| Crystal | Symmetry | Case | Functional | Remark | Result | measured |
|---|---|---|---|---|---|---|
| GaKS4Sn | No. 82 | -1.5% biaxial strain in the (001) plane | PET-MAD-S 1.6 (machine-learned potential) | - | E_strained − E_unstrained 1.737 meV/atom; average in-plane stress (tensile positive) -0.661 GPa | - |
| Ca2Cd3Se6Sr | No. 5 | - | GGA-PBEsol | - | bulk elastic modulus 57 GPa | - |
| PtS7SeSn3 | No. 160 | - | HSE12 | - | computed VBM–CBM gap 1.90 eV | - |
| Ag2Bi2S3Se | No. 5 | - | PET-MAD-S 1.6 (machine-learned potential) | without LO-TO splitting | maximum zone-center phonon frequency (no LO-TO splitting) 259 1/cm | - |
| Al6Ba2CuPd | No. 166 | - | PET-OMat-S (machine-learned potential) | - | lowest zone-centre optic mode frequency (negative when imaginary) 48.36 1/cm | - |
| Mg2Si | Fm-3m | - | PET-MAD-S 1.6 (machine-learned potential) | - | lowest zone-centre optic mode frequency (negative when imaginary) 270.4 1/cm | - |
| Nb6PdTa | No. 139 | - | PET-MAD-S 1.6 (machine-learned potential) | - | atomic volume 17.7 Å^3/atom | - |
| Al2Ge2MgSr | No. 164 | - | HSE | - | computed VBM–CBM gap 0.00 eV | - |
| Br2ClI3Li6 | No. 1 | - | r²SCAN | - | mean nearest-neighbour (NN) distance of chlorine for a coordination number of 4 2.418 Å | - |
| AsBi2K4PSr4 | No. 107 | - | MACE-MPA-0+D3(BJ) (machine-learned potential) | - | formation energy -0.69 eV/atom | - |
| Au8TaTi | No. 65 | - | HSE | - | computed VBM–CBM gap 0.00 eV | - |
| MoSe2Te6W3 | No. 156 | - | rVV10 | - | computed VBM–CBM gap 0.32 eV | - |
| Sn2BO3Br | P321 | - | r²SCAN | without LO-TO splitting | maximum zone-center phonon frequency (no LO-TO splitting) 1194 1/cm | - |
| cubic lanthanum dihydride | - | +3% biaxial strain in the (110) plane | r²SCAN | - | density of electronic states g(E) within roughly 0.2 eV on either side of the Fermi level 0.319 states/eV per atom; avg. Fermi velocity vF 5.157 10⁵ m/s; isotropically averaged Drude plasma energy 3.848 eV; direction-averaged resistivity scaling figure of merit (ρ0λ) 17.88 10⁻¹⁶ Ω m²; E_strained − E_unstrained 11.45 meV/atom; average in-plane stress (tensile positive) 3.843 GPa | LaH2 (Fm-3m): plasma energy 3.88 eV (film, ellipsometry) |
| Al5As2N2Sb | No. 160 | on the lattice of Ga5N2As2Sb | vdW-DF-cx | doubtful | density of electronic states g(E) within roughly 0.2 eV on either side of the Fermi level 0.079 states/eV per atom | - |
| Al2GaP3 | No. 44 | +1% biaxial strain in the (001) plane | r²SCAN | - | E_strained − E_unstrained 1.774 meV/atom; average in-plane stress (tensile positive) 1.403 GPa | - |
| Cl6Na2Th | No. 162 | - | r²SCAN+D3(BJ)-ATM | - | formation energy -2.35 eV/atom | - |
| As3Ba3In2P | No. 5 | at 4 GPa | HSE | - | computed VBM–CBM gap 1.53 eV | - |
| Mg6Ag2Pd | P-3m1 | - | MACE-MPA-0 (machine-learned potential) | - | atomic volume 19.2 Å^3/atom | - |
| InLiSb | No. 164 | - | GGA-PBEsol | - | formation energy -0.29 eV/atom | - |
| AlBaMg | No. 139 | +2% uniaxial strain along [110], other dimensions held | HSE | - | lowest zone-centre optic mode frequency (negative when imaginary) 67.25 1/cm | - |
| AlF6LiRb2 | No. 225 | - | PET-OMat-S (machine-learned potential) | - | atomic volume 13.9 Å^3/atom | - |
| Hg3SSe2TeZn | No. 8 | - | HSE | - | atomic volume 28.2 Å^3/atom | - |
| Bi2S2Sb2SeTe3 | No. 8 | - | rVV10 | - | formation energy -0.26 eV/atom | - |